DFT results

With PET-OMat-S (machine-learned potential), we obtain for trigonal AuCuSn2 (P3m1, trigonal) (remark: without LO-TO splitting) a highest optical phonon frequency at Γ of 219 cm⁻¹.
Calculations on orthorhombic IrMoO5 (Amm2, orthorhombic) with PET-OMat-S (machine-learned potential) yield a bulk modulus of 181 GPa.
With MACE-MPA-0 (machine-learned potential), we obtain for tetragonal Ni2CuAl3 (P4mm, tetragonal) a ΔEf of -0.42 eV atom⁻¹.
Calculations on cubic LiCuTi4S8 (F-43m, cubic) (+2% axial strain in the [111] direction) with GFN1-xTB (tight binding) yield a DOS within ~0.4 eV of EF of 0.925 states/eV per atom, an energy difference ΔE with respect to the unstrained lattice of 1.931 meV per atom and a uniaxial stress σ (positive in tension) of 1.715 GPa.
Calculations on Pb2CGe (P3m1) with GGA-PBEsol yield a mass density of 8.491 g/cm^3, a mean distance to the closest neighbouring atom of 2.427 angstrom, a cell length a of 4.044 angstrom, a length of lattice vector c of 27.57 angstrom and an average first-shell bond length around the Pb site of 2.439 angstrom.
With LDA, we obtain for monoclinic HfTi7N8 (P2/m, monoclinic) (-1.5% (100) biaxial strain) a DOS within ~0.4 eV of EF of 0.370 states/eV per atom, an energy difference ΔE with respect to the unstrained lattice of 8.915 meV per atom and a ⟨σ∥⟩ (tension positive) of -10.34 GPa.
With SevenNet-0 (machine-learned potential), we obtain for trigonal Ti2AgCu3 (P3m1, trigonal) (remark: without LO-TO splitting) a highest optical phonon frequency at Γ of 244 cm⁻¹.
With rev-vdW-DF2, we obtain for Mo3VS2Te6 (Pmm2) (-1.5% biaxial strain in the (010) plane) a volume of 23.3 Å^3/atom.
Calculations on MgTiO3 (Pm-3m) with SevenNet-l3i5+D3(BJ) (machine-learned potential) yield a volume of 11.1 Å^3/atom. In the lab, MgTiO3 (R-3) shows a volume of 10.25 Å³/atom (diffraction).
With PET-MAD-S 1.6+D3(BJ) (machine-learned potential), we obtain for orthorhombic AuBiF4 (Cmmm, orthorhombic) (remark: without LO-TO splitting) a highest optical phonon frequency at Γ of 430 cm⁻¹.
Calculations on rhombohedral Mn2SnTiO6 (R3, rhombohedral) with GGA-PBE yield a net spin moment of 0.00 μB per atom.
With GGA-PBE, we obtain for orthorhombic Ti2NbVO8 (Pmmm, orthorhombic) a net spin moment of 0.14 μB per atom.